DFT results

| crystal | space group | case | theory | remark | result | measured |
|---|---|---|---|---|---|---|
| ordered AlSb0.75As0.25 | R-3m | at 3 GPa | PET-MAD-S 1.6 (machine-learned potential) | without LO-TO splitting | top optical phonon 287 cm⁻¹ | - |
| orthorhombic silicon(IV) selenide | - | at 2 GPa | r2SCAN+D3(BJ) | - | lattice constant a 5.712 Å; lattice constant c 5.762 Å; density 4.111 g/cm³; mean distance to the nearest neighbour 2.271 Å; shortest distance from Si to its first shell of neighbours 2.271 Å; longest distance from Si to its first shell of neighbours 2.271 Å | SiSe2 (Ibam): a = 5.998, b = 9.669, c = 5.851 Å (diffraction, on the paper's own axes); SiSe2 (Ibam) at ambient pressure: density 3.65 g/cm³ |
| NaHg2GaS4 | I-42m | - | MS1 | - | energy of formation -0.58 eV per atom | - |
| CaPbSe2 | R-3m | - | HSE06 | - | volume 28.0 Å³ per atom | - |
| AlSiP | P3m1 | - | LDA | - | volume 20.0 Å³ per atom | - |
| AgCd2GaSeS3 | Cm | - | r²SCAN | - | mean distance from S to its 4 nearest neighbours 2.488 Å; mean distance from Se to its 4 nearest neighbours 2.592 Å | - |
| CoZnSn2O6 | R3 | - | HSE06 | - | volume 11.4 Å³ per atom | - |
| Na2SbO3F | I4mm | - | PBEsol | - | hole mass (harmonic mean over directions) 1.321 m_e; shear modulus (Hill average) 43.53 GPa; Young's modulus (Hill average) 112.3 GPa; elastic constant C11 199.5 GPa; elastic constant C12 48.40 GPa | - |
| Ba2AuAs | Fm-3m | - | r²SCAN | - | lattice constant a 7.978 Å; density 7.150 g/cm³; mean distance to the nearest neighbour 3.454 Å; shortest distance from Au to another atom 3.454 Å | - |
| HfSe2 | R-3m | - | HSE06+D3(BJ) | - | theoretical band gap 1.04 eV | HfSe2 (P-3m1): band gap 1.1 eV |
| BaSrPtZn | R3m | - | PBEsol | - | resistivity times mean free path, ρλ (in the basal plane) 37.00 10⁻¹⁶ Ω m²; resistivity times mean free path, ρλ (along c) 40.16 10⁻¹⁶ Ω m²; Poisson's ratio (Hill average) 0.331; longitudinal speed of sound in a polycrystal 2.421 km/s; transverse speed of sound in a polycrystal 1.217 km/s; elastic Debye temperature 125.8 K | - |
| Sc3Zn2Ga | P4/mmm | - | r2SCAN+SOC | - | density of states within about 0.2 eV of the Fermi level 0.700 states/eV per atom | - |